YSc2N3 [P-3m1] by PET-OMat-S+D3(BJ) (machine-learned potential) -> bulk modulus 186 GPa
PbCdSSe [P3m1] by r2SCAN -> volume 25 Å³ per atom
CrTeO6 [P4mm], at 5 GPa by PBEsol -> lattice constant a 5.120 Å, lattice constant c 3.809 Å, density 4.582 g/cm³, mean distance to the nearest neighbour 1.752 Å, shortest distance from Cr to its first shell of neighbours 1.564 Å, longest distance from Cr to its first shell of neighbours 1.564 Å
Pb3ZrTi2O9 [Pmm2] by HSE06 -> calculated band gap 3.4 eV
Au2HgSn [P-6m2], at 2 GPa by r2SCAN -> calculated band gap 0.0 eV
ordered Si1.5Ge0.5C [I-4m2], -3% biaxial strain in the (001) plane by PBEsol -> volume 13 Å³ per atom
alpha-Si3N4, -3% biaxial strain in the (0001) plane by GFN1-xTB (tight binding) -> calculated band gap 5.6 eV [expt.: unstrained Si3N4 (P31c): optical gap = 5.6 eV (powder, diffuse reflectance edge)]
AgTaO3 [Pm-3m], +1.5% biaxial strain in the (001) plane by PBEsol -> hole mass (harmonic mean over directions) 1.580 m_e, energy relative to the unstrained cell 8.223 meV/atom, mean in-plane stress, positive in tension 7.071 GPa
Co4InBi [P-6m2], at 6 GPa by PBEsol -> lattice constant a 4.257 Å, lattice constant c 5.133 Å, density 11.54 g/cm³, mean distance to the nearest neighbour 2.455 Å, shortest distance from Co to its first shell of neighbours 2.451 Å, longest distance from Co to its first shell of neighbours 2.800 Å
YSc4InN6 [Cm], -4.5% uniaxial strain along [010] by LDA -> hole mass (harmonic mean over directions) 0.461 m_e
ordered Ta0.5Nb0.5N [P-6] by PBE -> density of states within about 0.4 eV of the Fermi level 0.123 states/eV per atom
Cd3SSeTe [Imm2] by TPSS -> calculated band gap 0.7 eV
MoReS4 [P-6m2] by rev-vdW-DF2 -> volume 18 Å³ per atom
Pd3P2S8 [P-3m1], +3% uniaxial strain along [1-100], other dimensions held by PBE+D3(BJ) -> mean distance to the nearest neighbour 2.113 Å, shortest distance from P to its first shell of neighbours 1.916 Å, longest distance from P to its first shell of neighbours 2.127 Å
Li4Au2GaPb [R3m] by PBEsol (remark: doubtful: it includes the strain energy of another functional's geometry) -> energy of formation -0.4 eV per atom
Pb2F3Cl [R3m] by SevenNet-0 (machine-learned potential) (remark: without LO-TO splitting) -> top optical phonon 294 cm⁻¹